First-principles data

Rb3SbSe4 [I-43m] was studied in hybrid DFT (HSE06), where its computed bandgap equals 2.7 eV. Within HISS, TaW2Mo [C2/m] is found to have a computed bandgap of 0.0 eV. Within optB86b-vdW, VCrB2 [Amm2] (at 2.5 GPa) is found to have a computed bandgap of 0.0 eV. Within DFT (PBEsol), InGa4N3As2 [R3m] is found to have a computed bandgap of 0.0 eV. Mg3Hg3Se2S4 [Cm] (lattice parameters set to Cd3Hg3Se2S4 values) was studied in hybrid DFT (HSE06), where its computed bandgap equals 1.7 eV. Within hybrid DFT (HSE06), silicon(IV) sulfide [Pna21] is found to have a computed bandgap of 4.2 eV. Within GW (G0W0@r2SCAN), SiGe3Te4I4 [P1] is found to have a computed bandgap of 1.2 eV. Within DFT (r2SCAN), YPtPdIn [F-43m] is found to have a computed bandgap of 0.0 eV. LiLa2AuO2Se2 [P-4m2] was studied in hybrid DFT (HSE06), where its computed bandgap equals 2.2 eV. BaPtTe [P63/mmc] was studied in hybrid DFT (HSE06), where its computed bandgap equals 0.0 eV. La3Bi6SbAs2 [C2/m] (biaxial ε_∥ = -0.5%, (010) plane) was studied in hybrid DFT (HSE06), where its computed bandgap equals 0.0 eV. Experiment gives Mg0.5Zn0.5O (alloy) a band gap of 4.5 eV (film, metastable solid solution). Within evGW0@r2SCAN, MgZnO2 [P4/mmm] (-0.5% uniaxial strain parallel to [110]) is found to have a computed bandgap of 4.1 eV. K2MgSnTe4 [I-42m] was studied in hybrid DFT (HSE06), where its computed bandgap equals 1.7 eV. Within HSEsol, Sc2O [P63mc] (lattice parameters set to Sc2N values) is found to have a computed bandgap of 0.0 eV. Within HISS, Ag2MgGeSe2Te2 [C2] (lattice parameters set to Ag2CdGeSe2Te2 values) is found to have a computed bandgap of 1.4 eV. SrMg2O3 [Immm] was studied in DFT (r2SCAN), where its computed bandgap equals 4.1 eV. Within hybrid DFT (HSE06), LaYInZn [F-43m] is found to have a computed bandgap of 0.0 eV. RbYSeTe [R3m] was studied in DFT-LDA, where its computed bandgap equals 1.3 eV. Pt3S4Se2 [P3m1] was studied in rev-vdW-DF2, where its computed bandgap equals 0.0 eV. In2AlN3 [I-4m2] (ε_biax = +1.5% in the (001) plane, all other strains zero) was studied in hybrid DFT (HSE06), where its computed bandgap equals 1.4 eV. Experimentally, unstrained AlAs (F-43m) has a band gap of 2.17 eV (298 K). Within GW (G0W0@HSE06), wurtzite aluminium arsenide [P63mc] (+2.4% uniaxial strain parallel to [0001]) is found to have a computed bandgap of 2.5 eV. Experiment gives unstrained Si (orthorhombic o-Si24 (CAS zeolite type), Cmcm) a band gap of 1.3 eV (quasidirect, approximate). Within WC, open-framework Si (Si24) [Cmcm] (+3.38% shear strain between [010] and [001]) is found to have a computed bandgap of 0.4 eV. Within hybrid DFT (HSE06), KNaMg2P2 [P4mm] is found to have a computed bandgap of 2.3 eV. Within evGW@r2SCAN, In2SeS [P2/m] is found to have a computed bandgap of 2.4 eV. CuCNSe [P63mc] (lattice parameters set to CuCNS values) was studied in hybrid DFT (HSE06), where its computed bandgap equals 2.7 eV. Within DFT (PBEsol), Ga3PAsSb [C222] is found to have a computed bandgap of 0.2 eV. Within HSE12s, YTi3 [Cmcm] (lattice parameters set to ScTi3 values) is found to have a computed bandgap of 0.0 eV. Within hybrid DFT (HSE06), TaTi3C2N2 [P-6m2] is found to have a computed bandgap of 0.0 eV. Zr5Nb3 [P4/mmm] was studied in r2SCAN+D3(BJ)-ATM, where its computed bandgap equals 0.0 eV. Measurements on Gd2CCl2 (P-3m1) find a band gap of 0.39 eV (layered trigonal MXene-type, powder, UV-vis-NIR diffuse reflectance). Within DFT-LDA, 1T-Gd2CCl2 is found to have a computed bandgap of 0.4 eV. AuCuSb2Se4 [I-4] was studied in hybrid DFT (HSE06), where its computed bandgap equals 0.7 eV. YGe3 [Pm-3m] was studied in hybrid DFT (HSE06), where its computed bandgap equals 0.0 eV.